At the PBE0@PBE level, alpha-cristobalite-like carbon dioxide(100) (6.0 Å thick layer) shows an EA of 2.69 eV. At the RPBE level, a 2D form of α-germanium monoselenide (Pnma, #62) (thickness of 2 layers) shows an EA of 3.39 eV. As measured, GeSe (Pnma) has an electron affinity of 4.27 eV (ionisation energy less the band gap). According to WC, a thin film exposing the (100) face of yttrium orthophosphate (YPO4) (thickness of about 10 Å, with substitution of the outermost O by Se) has an EA of 2.69 eV. According to PBE0@PBE, ordered Ge0.5Si0.5O2(001) (P2_1, #4) (14.3 Å thick layer) has an EA of 4.63 eV.